Simulation summary

1. Ca<sub>3</sub>O<sub>4</sub>Zn in Cmmm, orthorhombic: r²SCAN volume 13 Å³ per atom
2. Cd<sub>2</sub>Mg<sub>3</sub>S<sub>2</sub>Te<sub>3</sub> in R3m, rhombohedral: HISS volume 30 Å³ per atom
3. BaAg2P2 in I4/mmm: r²SCAN volume 21 Å³ per atom
4. FH<sub>2</sub>K<sub>3</sub> in Immm, orthorhombic, P = 4.5 GPa: HSE06 volume 18 Å³ per atom
5. hafnon (HfO<sub>4</sub>Si): r²SCAN volume 11 Å³ per atom; vs measured: volume = 10.73 Å³/atom (diffraction)
6. Ca<sub>2</sub>IP in P-3m1, trigonal: GGA-PBEsol volume 30 Å³ per atom; vs measured: Ca2IP (R-3m): volume = 29.75 Å³/atom (diffraction)
7. Cs<sub>2</sub>F<sub>6</sub>GaNa in Fm-3m, cubic: HSE06 volume 17 Å³ per atom
8. Ga<sub>3</sub>Ge<sub>3</sub>S<sub>2</sub>Sb<sub>3</sub>Se in P31m, trigonal: r2SCAN+D3(BJ) volume 26 Å³ per atom
9. SnSiGe2 in P-4m2: MACE-MPA-0 (machine-learned potential) volume 25 Å³ per atom
10. RbLiTeI6 in P312: r2SCAN+D3(BJ) volume 44 Å³ per atom
11. Bi2Se2Te in R3m: HSE06+D3(BJ) volume 29 Å³ per atom; vs measured: Bi2Se2Te (R-3m): volume = 29.43 Å³/atom (diffraction)
12. MoSi<sub>4</sub>W in P4/mmm, tetragonal: r²SCAN volume 13 Å³ per atom